DFT results

Calculations on O2Ti-II ((001) biaxial strain, ε = -1%) with MACE-MPA-0 (machine-learned potential) yield a volume of 10.4 Å3/atom. Experimentally, unstrained O2Ti (P42/mnm) has a volume of 10.39 Å³/atom (diffraction).
With HISS, we obtain for P2Rb4Zn (space group R-3m) a volume of 38.5 Å3/atom.
Calculations on Ag2AuRbS2 (space group C2/m) ((010) biaxial strain, ε = +0.8%) with optB88-vdW (remark: doubtful: it relaxed to a cell whose proportions differ from the given one's by over 8%) yield a volume of 27.8 Å3/atom.
With r2SCAN+rVV10, we obtain for AlMg2 (space group P63/mmc) a volume of 20.1 Å3/atom.
Calculations on Ca3O8Ta2 (space group R-3m) with SevenNet-0 (machine-learned potential) yield a volume of 15.1 Å3/atom.
Calculations on CrIr (space group P4/mmm) with DFT-PBEsol yield a volume of 12.7 Å3/atom.
With DFT (r2SCAN), we obtain for AgAuCl4Zn (space group I-4) a volume of 25.2 Å3/atom.
Calculations on SrYRu2Si2 (space group P4mm) with r2SCAN+SOC yield a volume of 21.5 Å3/atom.
Calculations on AlHNNa (space group P63mc) with DFT (LDA) yield a volume of 11.0 Å3/atom.
Calculations on wurtzite BAs (space group P63mc) (at 16 GPa) with DFT (r2SCAN) yield a volume of 12.5 Å3/atom. As measured, BAs (F-43m) at ambient pressure has a volume of 13.63 Å³/atom (diffraction).
Calculations on SnGe3C2 (space group P3m1) (at 5 GPa) with PET-MAD-S 1.6 (machine-learned potential) yield a volume of 16.1 Å3/atom.
Calculations on Be3HgS3Se (space group R3m) (uniaxial strain ε = +2% along [11-20]) with PET-MAD-S 1.6+D3(BJ) (machine-learned potential) yield a volume of 17.5 Å3/atom.